crystal & symmetry & system & functional & remark & result & measured \\
\hline
Cd1 Ga2 Hf1 & P4/mmm & - & MS-PBEl & - & volume 17.9 Å³/atom & - \\
chalcopyrite BeSiN2 & I-42d & - & SOGGA & without LO-TO splitting & top optical phonon 887 cm-1 & - \\
ordered Ga₀.₈Al₀.₂N & I-4 & - & r2SCAN & - & mean electronic relative permittivity 5.185; long-wavelength refractive index (mean over directions) 2.277; birefringence (extraordinary less ordinary index) 0.000 & Ga0.8Al0.2N (alloy, P63mc): electronic permittivity 4.77 (film, in the basal plane, room-temperature infrared reflectance fit) \\
ordered HgSe₀.₅Te₀.₅ & R3m & ε_biax = +3% in the (11-20) plane & r2SCAN & - & strain normal to the (11-20) plane -2.747 % & - \\
F1 Ge1 Sr1 & R-3m & - & HISS & - & computed band gap 1.34 eV & - \\
Ba1 Br1 Pt1 Sr1 & P2₁/m & - & MACE-MPA-0 (machine-learned potential) & - & shear modulus (Hill average) 10.26 GPa; Young's modulus (Hill average) 26.71 GPa; Poisson's ratio (Hill average) 0.302; longitudinal speed of sound in a polycrystal 2.423 km/s; transverse speed of sound in a polycrystal 1.290 km/s; elastic Debye temperature 132.9 K & - \\
Zr2CoSi2 & C2/m & +1.6% uniaxial strain along [010], other dimensions held & PET-MAD-S 1.6 (machine-learned potential) & - & energy relative to the unstrained cell 2.796 meV/atom; uniaxial stress, positive in tension 3.465 GPa & - \\
beta-cristobalite SiO2 & I-42d & +1.5% shear strain between [110] and [001] & r2SCAN & - & energy relative to the unstrained cell 0.484 meV/atom; shear stress 0.354 GPa & - \\
As1 Lu1 O8 Ta1 Y1 & I-4m2 & - & PET-OMAD-S (machine-learned potential) & - & elastic constant C44 26.57 GPa; Poisson's ratio (Hill average) 0.349; longitudinal speed of sound in a polycrystal 5.123 km/s; transverse speed of sound in a polycrystal 2.468 km/s; elastic Debye temperature 344.7 K & - \\
Ge1 Mo3 Pt1 Si3 & P4mm & - & PBEsol & - & density of states within about 0.2 eV of the Fermi level 0.715 states/eV per atom & - \\
SrPdCuGe2 & I-4m2 & at 16 GPa & r2SCAN & - & lattice constant a 4.129 Å; lattice constant c 9.829 Å; density 7.983 g/cm³; mean distance to the nearest neighbour 2.562 Å; shortest distance from Cu to its first shell of neighbours 2.415 Å; longest distance from Cu to its first shell of neighbours 2.415 Å & - \\
LiGaSi & P63/mmc & - & HSE06 & - & computed band gap 0.40 eV & - \\
Al2 Ga1 In1 N4 & I-42m & ε_biax = +2.4% in the (001) plane & r2SCAN & - & lowest optical phonon at the zone centre (negative if imaginary) 177.8 cm⁻¹ & - \\
Al1 In1 Sb4 Sc2 & R3m & lattice fixed to that of InGa₂AlSb₄ & PBEsol & - & computed band gap 0.51 eV & - \\
Ir1 Mo1 Ti1 W1 & F-43m & - & HSE06 & - & density of states within about 0.2 eV of the Fermi level 0.536 states/eV per atom; mean Fermi velocity 4.367 10⁵ m/s & - \\
Al1 Ga1 Sc1 & Cmcm & - & rSCAN & - & density of states within about 0.2 eV of the Fermi level 0.485 states/eV per atom & - \\
MnFe7N2 & I4/mmm & - & MS0 & not the ground state; doubtful: it includes the strain energy of another functional's geometry & energy of formation 0.00 eV/atom & - \\
Ag3 La2 Pt4 Zn1 & C222 & - & SevenNet-l3i5 (machine-learned potential) & without LO-TO splitting & top optical phonon 172 cm-1 & - \\
CaPtGa & P63/mmc & - & PBEsol & - & volume 20.2 Å³/atom & CaPtGa (Pnma): volume 20.14 Å³/atom (diffraction) \\
Ta2Ga & P63/mmc & - & PBEsol & - & volume 16.5 Å³/atom & - \\
Cd2 Hg2 Mg1 Te5 & R3m & ε_biax = +2% in the (0001) plane & HSE06 & - & computed smallest direct gap 0.679 eV & - \\
Mn3Ni & Pm-3m & - & PBEsol & doubtful & elastic constant C44 216.3 GPa; Poisson's ratio (Hill average) 0.274; longitudinal speed of sound in a polycrystal 7.491 km/s; transverse speed of sound in a polycrystal 4.178 km/s; elastic Debye temperature 637.4 K & - \\
In1 Pt2 Sc1 & P6₃/mmc & - & r²SCAN+D3(BJ)-ATM & - & volume 18.5 Å³/atom & - \\
CsMgSbBr6 & P312 & - & HSE06 & - & lowest optical phonon at the zone centre (negative if imaginary) 26.98 cm⁻¹ & - \\